Simulation summary

Crystal & Space group & System & lab value & Method & Remark & Result \\
\hline
MgGeTeO6 & P312 & - & - & SevenNet-l3i5 (machine-learned potential) & - & lowest optical phonon at the zone centre (negative if imaginary) 143.0 cm⁻¹ \\
Mo2Co & I4/mcm & -2.25% uniaxial strain along [110] & - & BEEF-vdW & - & calculated band gap 0.00 eV \\
GaNbO4 & P-1 & - & GaNbO4 (C2): volume 12.59 Å³/atom (diffraction) & GGA-PBEsol & doubtful: it relaxed to a cell whose proportions differ from the given one's by over 8% & volume 12.4 Å³ per atom \\
Ta3Ni4 & I4/mmm & - & - & MACE-MPA-0 (machine-learned potential) & - & volume 14.0 Å³ per atom \\
ZnAl2SnN4 & P1 & - & - & evGW@r²SCAN & - & calculated band gap 2.49 eV \\
ScPO4 & P6_222 & - & - & r²SCAN & doubtful & electron effective mass 0.90 electron masses \\
Sr4MgZnSb4 & Cm & +0.75% biaxial strain in the (001) plane & - & r²SCAN & - & lattice constant a 17.87 Å; lattice constant b 4.755 Å; lattice constant c 7.908 Å; density 4.585 g/cm³; mean distance to the nearest neighbour 3.031 Å; shortest distance from Sb to its first shell of neighbours 2.799 Å \\
HfTiFe3Sb2 & R3m & - & - & MACE-MPA-0 (machine-learned potential) & - & elastic constant C44 83.41 GPa; Poisson's ratio (Hill average) 0.304; longitudinal speed of sound in a polycrystal 5.399 km/s; transverse speed of sound in a polycrystal 2.865 km/s; elastic Debye temperature 381.3 K \\
C4H6N4O3S2 & P-1 & - & - & LDA & - & electron effective mass 3.18 electron masses \\
IF5 & Cmc2_1 & - & IF5 (C2/c): volume 15.91 Å³/atom (diffraction) & PET-OMat-S+D3(BJ) (machine-learned potential) & - & volume 17.0 Å³ per atom \\
Cd5MgSe4Te2 & P3m1 & - & - & r²SCAN & - & calculated smallest direct gap 0.673 eV \\
Sc4TiCd5 & P4/mmm & +0.5% biaxial strain in the (110) plane & - & HSE06 & - & calculated band gap 0.00 eV \\
ZrAg3 & Pm-3m & on the lattice of VAg3 & - & GGA-PBEsol & - & bulk modulus 189 GPa \\
Cu4Lu4Se7S & Imm2 & - & - & AK13 & - & hole mass (harmonic mean over directions) 1.457 m_e \\
Mg4ZnHgAs4 & P3m1 & -4.5% uniaxial strain along [0001] & - & HSEsol & - & onset of strong absorption (10 per μm) 1.796 eV; reflectance at 589 nm 40.46 %; refractive index at 589 nm 4.237; extinction coefficient at 589 nm 1.020; refractive index at 193 nm 1.229; extinction coefficient at 193 nm 2.646 \\
ZnInAsTe & R3m & - & - & PET-OMAD-S (machine-learned potential) & - & formation energy -0.29 eV per atom \\
Gd3Pb7 & Cmmm & - & - & PET-OMat-S (machine-learned potential) & - & formation energy -0.37 eV per atom \\
MoH3F3 & R3m & - & - & HSE06+D3 & - & electron effective mass 2.59 electron masses \\
Ag3Sn5 & Cm & - & - & HSE06 & - & density of states within about 0.2 eV of the Fermi level 0.346 states/eV per atom \\
double perovskite Ba2FeMoO6 & Fm-3m & - & saturation moment per atom 0.36 μB (powder, SQUID magnetometry) & LAK & - & magnetic moment 0.40 μB per atom \\
InSbSe4 & P2/c & - & - & rVV10 & - & density of states within about 0.4 eV of the Fermi level 0.229 states/eV per atom \\
BaAs3 & P2_1/c & - & - & SevenNet-0 (machine-learned potential) & - & formation energy -0.63 eV per atom \\
In3Al3As4P2 & Cm & - & - & GGA-PBEsol & - & electron effective mass 0.09 electron masses \\
cotunnite HfO2 & Pnma & - & HfO2 (phase not stated): smallest direct gap 5.9 eV & PBE0-1/3 & - & calculated smallest direct gap 6.442 eV \\